Computed values

PBEsol run on ZnV2O6 in C2, [001] axis strained uniaxially by +1% (remark: doubtful) finished: hole mass (harmonic mean over directions) = 2.945 m_e
PBE run on FeNi3 in Pmmm, with the lattice vectors of PdNi3 finished: magnetic moment = 1.17 μB/atom [experimental value: unstrained FeNi3 (Pm-3m): saturation moment per atom = 1.183 μB (magnetic induction)]
MACE-MPA-0 (machine-learned potential) run on BaYAg2O5 in P4/mmm finished: formation energy = -1.65 eV/atom
CHGNet 0.3.0+D3(BJ) (machine-learned potential) run on GeC3O8 in C2, [100] axis strained uniaxially by +3% finished: energy relative to the unstrained cell = 2.277 meV/atom, uniaxial stress, positive in tension = 2.915 GPa